Simulation summary

Crystal; Space group; System; Method; Remark; Result; lab value
MgSnAs₂; #160; -; LDA+SOC; -; density of electronic states g(E) within roughly 0.4 eV on either side of the Fermi level 0.142 states/eV per atom; -
LiBiO₃; #167; -; PBEsol; -; "unit-cell parameter a 5.405 Å; c 14.22 Å; crystal density 7.309 g cm⁻³; average nearest-neighbour interatomic distance 1.952 Å; minimum nearest-neighbour distance 1.912 Å"; -
Ta2WSi6; -; (001) film, about 13 Å thick ({0001} on the underlying hexagonal axes), with Nb for the outermost Ta; PBE; -; density of electronic states g(E) within roughly 0.2 eV on either side of the Fermi level 0.542 states/eV per atom; -
(110) chalcopyrite CuInSe₂ surface; #122; 4.1 Å film; revPBE+D3; -; ionization energy 5.16 eV; CuInSe2 (I-42d): ionisation energy 5.65 eV (single crystal, (011) face, photoelectron spectroscopy)
Ba2GaVO6; Fm-3m; -; PBEsol+U; -; calculated E_g 1.57 eV; -
InGaO₃; #161; -; PBEsol; -; bulk modulus B 176 GPa; -
Li₃Ag; #194; -; WC; -; density of electronic states g(E) within roughly 0.2 eV on either side of the Fermi level 0.358 states/eV per atom; -
WMoS₂Se₂; #156; S-site Cl (Cl_S) (next to 3 Mo), under -1.5% of biaxial strain in the (0001) plane, 1 in 8; PBE+D3(BJ); -; "unit-cell parameter a 3.165 Å; c 12.51 Å; mean distance between the dopant and its 3 nearest neighbours 2.482 Å; volume change per atom 0.250 %"; -
NbWS₄; #187; -; r2SCAN; -; density of electronic states g(E) within roughly 0.4 eV on either side of the Fermi level 0.351 states/eV per atom; -
SnGeSi14; P-42m; neutral Ge-on-Si antisite (site 4 of 5), 32-atom cell; PBEsol; -; "average outward movement of the atoms coordinating the defect site 0.037 Å; maximum change in position of a host atom 0.038 Å"; -
fluorite-type PtSn₂; -; neutral antisite Sn on the Pt sublattice (Sn_Pt), 24-atom cell; r2SCAN; doubtful; density of electronic states g(E) within roughly 0.4 eV on either side of the Fermi level 0.422 states/eV per atom; -
SiGe; #36; -; r2SCAN; -; cell volume per atom 21.5 A^3/atom; -
PdTa₂S₃Se₃; #8; -; LDA; doubtful: it includes the strain energy of another functional's geometry; E_f -0.88 eV per atom; -
LaNiSi2; Cmcm; (001) surface, 6.1 Å film; r2SCAN; -; surface energy γ 1.42 J/m2; -
Nowotny–Juza LiCdAs; -; -; rev-vdW-DF2; -; cell volume per atom 21.3 A^3/atom; -
In₄N₃Cl₃; #8; -; PBEsol; -; minimum nearest-neighbour distance 2.013 Å; -